{"compound": "MgZn3SSeTe2", "space_group": "Pm", "method": "AM05", "volume [Å³/atom]": 26}
{"compound": "CdI2-type magnesium diiodide", "method": "LDA", "volume [Å³/atom]": 31, "experiment": "volume = 34.18 Å³/atom (150 K, diffraction)"}
{"compound": "WSTe", "space_group": "Pm", "method": "PBE+D3(BJ)", "volume [Å³/atom]": 21}
{"compound": "InAlO3", "space_group": "P63/mmc", "method": "r2SCAN", "volume [Å³/atom]": 11}
{"compound": "SnSSe", "space_group": "Imma", "method": "PBEsol", "volume [Å³/atom]": 25}
{"compound": "HfCd", "space_group": "P4/nmm", "method": "r2SCAN+D3(BJ)", "volume [Å³/atom]": 21}
{"compound": "MgCdSe2", "space_group": "I-42d", "method": "PBEsol", "volume [Å³/atom]": 27}
{"compound": "SiGeO4", "space_group": "Cmmm", "method": "PBEsol", "volume [Å³/atom]": 9}
{"compound": "Mg3Zn2CdO6", "space_group": "Pm", "method": "MACE-MPA-0 (machine-learned potential)", "volume [Å³/atom]": 13}
{"compound": "IrNiSi2", "space_group": "Pmc21", "method": "PET-OMat-S (machine-learned potential)", "volume [Å³/atom]": 13}
{"compound": "Ge2P2Te", "space_group": "P-3m1", "method": "PBE+D3(BJ)", "volume [Å³/atom]": 23}
{"compound": "MnCo3", "space_group": "R-3m", "method": "PET-OMat-S (machine-learned potential)", "volume [Å³/atom]": 11}
{"compound": "LiNbO3-type magnesium metasilicate", "method": "MACE-MPA-0 (machine-learned potential)", "volume [Å³/atom]": 9, "experiment": "MgSiO3 (Pbca): volume = 10.39 Å³/atom (diffraction)"}
{"compound": "CoNiSi4", "space_group": "C2/m", "method": "PBE", "volume [Å³/atom]": 13}
{"compound": "Nb3Cd", "space_group": "Pm-3n", "method": "PBEsol", "volume [Å³/atom]": 18}
{"compound": "NaNbSeS", "space_group": "P-6m2", "method": "LDA", "volume [Å³/atom]": 18}